First-principles data

AlHfAu2 [No. 225] | rev-vdW-DF2 | lattice parameter along the a axis: 6.580 Å [expt.: a = 6.55 Å (Cu2AlMn type, from two-phase alloy of this nominal composition, X-ray powder diffraction)]
B1 CaO | PBE+D3 | NAC-corrected ω_max at Γ: 554 cm⁻¹ | LO phonon frequency at Γ: 554 cm⁻¹ [expt.: zone-centre LO phonon 577 cm⁻¹]
RuSe2 [No. 205] | vdW-DF2 | average volume per atom: 20.1 A^3/atom [expt.: volume 17.41 Å³/atom (diffraction)]
BiTlS2 [No. 166] | r2SCAN+D3 | lattice parameter along the a axis: 4.095 Å | lattice parameter c: 22.115 Å [expt.: a = 4.104, c = 21.93 Å (X-ray diffraction)]
In2Te3 [Imm2], on the r2SCAN+rVV10 structure | G0W0@PBE | calculated VBM–CBM gap: 0.91 eV [expt.: In2Te3 (F-43m): band gap 1.0 eV (298 K)]
hcp Tc [No. 194] | revTPSS | shear modulus of a randomly oriented polycrystal: 150 GPa | tensile modulus (isotropic): 389 GPa | Poisson's ratio of a randomly oriented polycrystal: 0.301 | elastic modulus C11: 533 GPa | elastic modulus C12: 254 GPa | elastic modulus C13: 193 GPa [expt.: shear modulus 123 GPa (hcp, polycrystal, 298 K), Young's modulus 322 GPa (hcp), Poisson's ratio 0.31 (hcp)]
BaV2O6·H2O [No. 19] | r2SCAN0 | lattice parameter along the a axis: 7.354 Å | length of lattice vector b: 8.946 Å | lattice parameter c: 9.795 Å
A-type Pr2O3 | rev-vdW-DF2 | heat of formation: -3.46 eV/atom [expt.: formation enthalpy -1810 kJ/mol (powder, 298 K, solution calorimetry)]